DFT results

hcp Ni (P63/mmc), (0001) surface, 16.3 Å film by GGA-PBE → work function 5.08 eV; vs experiment: Ni (Fm-3m): work function 5.04 eV
OsSb2, (100) film, about 9 Å thick, with Bi for the outermost Sb by LDA → work function 4.62 eV
β-molybdenum digermanide(101) surface, 9.3 Å thick film by GGA-PBE → work function 4.76 eV
GdRuPdSi₂(100) surface (I4̄m2, #119), 4.1 Å thick film by GGA-PBE → work function 4.14 eV
1T-NbS2 (P-3m1), sheet, 5 layers by PBE+D3(BJ) → work function 5.39 eV
Pt₂GaSb(100) surface (Pmn2₁, #31), 7.6 Å thick film by GGA-PBEsol → work function 4.66 eV
carbon, sheet by RPBE → work function 4.17 eV
Ag, (0001) film, about 7 Å thick, with In for the outermost Ag by WC → work function 3.80 eV
bcc chromium(001) surface, 5.6 Å thick film by LDA (remark: doubtful) → work function 4.00 eV; vs experiment: Cr (Im-3m): work function 4.5 eV
Zr₂N(100) surface (P4₂/mnm, #136), 5.4 Å thick film by GGA-PBE → work function 2.57 eV
CsCl-type LiHg (Pm-3m), (110) surface, 11.5 Å film by WC → work function 3.79 eV
ordered W₀.₅Mo₀.₅Te₂ (Pmn2₁, #31), sheet, layer count 2 by r²SCAN → work function 4.56 eV
WMo₂(0001) surface (P3̄m1, #164), 13.6 Å thick film by GGA-PBEsol → work function 4.15 eV
rocksalt nickel oxide(001) surface, 12.3 Å thick film by PBEsol+U (remark: doubtful) → work function 4.28 eV; vs experiment: NiO (NaCl type, Fm-3m): work function 5.55 eV
TiIrSi2 (Pmn21), (100) surface, 3.9 Å film by r²SCAN → work function 4.76 eV
alpha-scandium(0001) surface, 5.1 Å thick film by GGA-PBE → work function 3.48 eV; vs experiment: Sc (hcp, P63/mmc): work function 3.5 eV